PBE+U run on Rb2CuMnF6 (space group Fm-3m) finished: mean atomic volume = 15 A^3/atom
DFT-PBEsol run on BaSbCl (space group Cc), +1% uniaxial strain parallel to [010] (remark: without LO-TO splitting) finished: highest Γ-point phonon frequency = 159 cm-1
DFT-PBEsol run on barium aluminum tantalate (Ba2AlTaO6) (space group Fm-3m) finished: θD from elastic constants = 530.4 K
CHGNet 0.3.0 (machine-learned potential) run on Rb4KNaAu2O2 (space group P4/mmm) finished: mean atomic volume = 32 A^3/atom
PET-OMat-S (machine-learned potential) run on Pd2Ni7Sn3 intermetallic (space group P3m1) finished: mean atomic volume = 14 A^3/atom
Stillinger-Weber (force field) run on W2MoS6, sheet, +4.8% uniaxial strain along a shortest lattice vector, other dimensions held finished: E_strain = 22.53 meV per atom, σ2D (uniaxial, tensile positive) = 5.088 N/m
DFT-r2SCAN run on Mo2ReS3Se3, two-dimensional crystal, in-plane εxx = εyy = -0.75% finished: calculated band gap Eg = 0.0 eV
DFT-r2SCAN run on TiNbB4 (titanium niobium boride) (space group P6/mmm) finished: C33 = 466.3 GPa, C44 = 255.1 GPa, Poisson's ratio (Hill) = 0.155, longitudinal acoustic velocity (polycrystalline average) = 10.31 km/s, polycrystalline shear wave velocity = 6.590 km/s, θD from elastic constants = 1042 K
AM05 run on ScGaAl2N4 (scandium gallium aluminum nitride) (space group P3m1), P3m1-ordered, unlike-pair fraction 30% finished: mean atomic volume = 12 A^3/atom
revPBE run on In2ClI (space group Amm2) (remark: doubtful: it includes the strain energy of another functional's geometry) finished: formation enthalpy = -0.6 eV atom⁻¹
DFT-PBEsol run on Al3AsSb2 (space group P3m1) finished: crystallographic density Dx = 4.096 g/cc, mean nearest-neighbor separation = 2.568 Å, a = 4.229 Å, average of the 4 shortest interatomic distances from the Al site = 2.599 Å
DFT-PBE run on Fe2PtPdNi8 intermetallic (space group P2/m) finished: mean atomic volume = 12 A^3/atom
DFT-PBEsol run on B2SbAs (space group P-4m2) finished: mean atomic volume = 16 A^3/atom
DFT-r2SCAN run on SRO (SrRuO3) (space group I4/mcm), -3% (001) biaxial strain finished: electronic density of states near the Fermi level (within about 0.2 eV) = 0.253 states/eV per atom, spin polarization near the Fermi level = -82.68 %, maximum spin magnetic moment on a single atom = 1.435 μ_B, mean in-plane stress σ∥ (positive = tensile) = -10.31 GPa; vs expt.: unstrained SrRuO3 (perovskite, Pnma): ordered moment 1.4 μB (for Ru, neutron diffraction)
DFT-PBE run on YMn3Si2 (yttrium manganese silicide) (space group P6/mmm) finished: formation enthalpy = -0.3 eV atom⁻¹
DFT-PBEsol run on Tl2Te5 (thallium telluride) (space group I4/m) (remark: without LO-TO splitting) finished: highest Γ-point phonon frequency = 151 cm-1
PET-OMat-S (machine-learned potential) run on stannic oxide (SnO2) (space group P6_222) finished: mean atomic volume = 23 A^3/atom; vs expt.: SnO2 (P42/mnm): volume 11.91 Å³/atom (diffraction)
DFT-PBEsol run on MnFeSSe, two-dimensional crystal (remark: doubtful) finished: a = 3.542 Å, unit cell dimension b = 3.753 Å, mean nearest-neighbor separation = 2.231 Å, vertical distance between the top and bottom atoms = 2.698 Å, shortest S nearest-neighbour distance = 2.185 Å, d_max from S to its first coordination shell = 2.205 Å
DFT-PBEsol run on CoFeCr4S8 (cobalt iron chromium sulfide) (space group F-43m) (remark: not the ground state; doubtful) finished: electronic density of states near the Fermi level (within about 0.4 eV) = 0.609 states/eV per atom, spin polarization near the Fermi level = 4.75 %, maximum spin magnetic moment on a single atom = 2.631 μ_B
PET-OMat-S (machine-learned potential) run on HfCo3 intermetallic (space group R-3m) finished: K0 = 156 GPa
DFT-PBE run on anatase-type ZrO2 (space group I41/amd), +3% biaxial strain in the (001) plane finished: mean atomic volume = 15 A^3/atom; vs expt.: unstrained ZrO2 (P21/c): volume 11.88 Å³/atom (diffraction)
DFT-PBEsol run on TaVSe5 (tantalum vanadium selenide) (space group I4mm), at 1 GPa finished: a = 6.558 Å, lattice constant c = 11.51 Å, crystallographic density Dx = 4.207 g/cc, mean nearest-neighbor separation = 2.315 Å, shortest Ta nearest-neighbour distance = 2.343 Å, d_max from Ta to its first coordination shell = 2.442 Å
DFT-PBEsol run on Mg2Zn3O5 (space group Imm2) finished: directional harmonic mean hole mass ⟨1/mh*⟩⁻¹ = 1.208 m₀
r2SCAN+D3(BJ) run on Mo2Se3Te (space group Imm2), +3% (010) biaxial strain finished: mean atomic volume = 23 A^3/atom